Ni11 Si1 Y1 in C2/m was studied in r2SCAN meta-GGA, where its magnetic moment per atom equals 0.4 Bohr magnetons per atom.
Within r2SCAN meta-GGA, B6 Fe2 Mg1 in Immm is found to have a magnetic moment per atom of 0.0 Bohr magnetons per atom.
Within r2SCAN meta-GGA, Cr1 Fe2 Mn1 N1 in P4/mmm is found to have a magnetic moment per atom of 1.1 Bohr magnetons per atom.
Within r2SCAN meta-GGA, Ce3 Pb2 Sn5 in Cmmm is found to have a magnetic moment per atom of 0.3 Bohr magnetons per atom.
Within r2SCAN meta-GGA, Ce1 Mg1 Sn1 in Pnma is found to have a magnetic moment per atom of 0.6 Bohr magnetons per atom.
Within r2SCAN+U, LiCoPO4 in Pnma is found to have a magnetic moment per atom of 0.0 Bohr magnetons per atom. In the lab, it shows a saturation moment per atom of 0.5143 μB (olivine, orthorhombic, along b, pulsed-field magnetization).
Ca1 Pa1 S6 Sc2 in R3 was studied in r2SCAN meta-GGA, where its magnetic moment per atom equals 0.1 Bohr magnetons per atom.
Within r2SCAN+U, Fe2 Mo3 Na1 O12 in P-1 is found to have a magnetic moment per atom of 0.0 Bohr magnetons per atom.
La5Ir2O12 in C2/m was studied in r2SCAN meta-GGA, where its magnetic moment per atom equals 0.0 Bohr magnetons per atom.
K3TlNp2Te6 in C2/m was studied in r2SCAN+rVV10, where its magnetic moment per atom equals 0.0 Bohr magnetons per atom.
Within r2SCAN meta-GGA, Cr1 Fe3 Ni6 in P2_1/m is found to have a magnetic moment per atom of 1.5 Bohr magnetons per atom.
Within r2SCAN meta-GGA, Ac1 F8 H2 Hg1 in P-1 is found to have a magnetic moment per atom of 0.0 Bohr magnetons per atom.